Simulation summary

[HSE06] SrMgIn₃ [No. 119]: calculated E_gap = 0.00 eV
[r²SCAN] TiGe [Immm] (remark: without LO-TO splitting): highest phonon wavenumber at q = 0 (without LO–TO splitting) = 320 1/cm
[PET-OMat-S (machine-learned potential)] V5Cu [Cmmm]: bulk modulus K = 165 GPa
[MACE-MPA-0 (machine-learned potential)] WRu₂Ir [No. 63]: lowest optical phonon frequency at Γ (imaginary shown as negative) = 100.1 1/cm
[GAM] V₃Al [No. 223]: ΔE_f = -0.17 eV per atom
[HISS] Zn₃Al [No. 187]: calculated E_gap = 0.00 eV
[r²SCAN] Li₃BiS₄ [No. 121]: calculated E_gap = 1.35 eV
[HSE06] Ag₂GaBTeSe₃ [No. 1] (remark: doubtful: it includes the strain energy of another functional's geometry): energy of mixing ΔE_mix (reference states: Ag₂GaBSe₄ and Ag₂GaBTe₄, both in space group I4̄) = 11.85 meV atom⁻¹
[PBEsol] BaSr₃Pd [No. 221]: ΔE_f = -0.25 eV per atom
[r²SCAN+rVV10] SrSiO3 [Pm-3m], +3% uniaxial strain along [110]: total energy per atom referenced to zero strain = 10.60 meV atom⁻¹, longitudinal stress in uniaxial tension (+) or compression (−) = 11.41 GPa
[PBEsol] MgSiO₃ [No. 155]: cell volume per atom = 8.7 Å^3/atom; vs experiment: MgSiO3 (Pbca): volume 10.42 Å³/atom (diffraction)
[WC] SrPd₂Pt₂Ag [No. 44] (remark: doubtful: it includes the strain energy of another functional's geometry): ΔE_f = -0.37 eV per atom